DFT results

Formula  Space group  Theory  Electronic permittivity by r2SCAN  experiment
CaNb2O6  Pbcn  r²SCAN  4.37  -
cotunnite-type TiO2  Pnma  r²SCAN  8.66  TiO2 (rutile, P42/mnm): electronic permittivity = 7.37 (weighted mean over directions)
O7 Ta2 Th1  C2/m, no. 12  r²SCAN  4.97  -
As5 K2 Nd1 O15  Cc, no. 9  r²SCAN  2.82  -
C2 Hf1 N4  Pbcn, no. 60  r²SCAN  4.11  -
HgZn2Se3  Cc  r²SCAN  7.80  -
AgIn3P2Se2  P-4m2  r²SCAN  9.17  -
NaLiHfO3  C2/c  r²SCAN  3.51  -
Au1 In1 Se2  Cc, no. 9  r²SCAN  7.34  -
MgCdSe2  I-42d  r²SCAN  5.15  -
Nb3 O9 Sc1  P2$_1$/m, no. 11  r²SCAN  5.86  -
F1 H1 Mg1 O1  Pnma, no. 62  r²SCAN  2.23  -
Ca1 Nb2 O4  Pbcm, no. 57  r²SCAN  7.91  -
Mg1 O2 Zn1  Pmc2$_1$, no. 26  r²SCAN  3.39  -
Hf(SO4)2  Pnma  r²SCAN  3.15  -
cinnabar-type HgSe  P3221  r²SCAN  10.11  HgSe (F-43m): electronic permittivity = 14 (2.4e+18 carriers per cm³, at 16300 nm, lattice part, derived from reflection minimum and measured electron mass, plasma reflection minimum)
pyrite-type ZnSe$_2$  -  r²SCAN  10.22  -
Sb1 Si1 Te3  R$\bar{3}$, no. 148  r²SCAN  13.73  -
Al2 Ge1 Te1  I$\bar{4}$2d, no. 122  r²SCAN  10.04  -
γ-Bi$_2$MoO$_6$  -  r²SCAN  6.02  -
Ba1 P2 Sn2  R$\bar{3}$m, no. 166  r²SCAN  18.30  -
BeTe  F-43m  r²SCAN  6.88  electronic permittivity = 6.9
In2 P4 Sn1 Zn1  I$\bar{4}$, no. 82  r²SCAN  10.14  -
dolomite-type SrSn(BO3)2  R-3  r²SCAN  3.01  -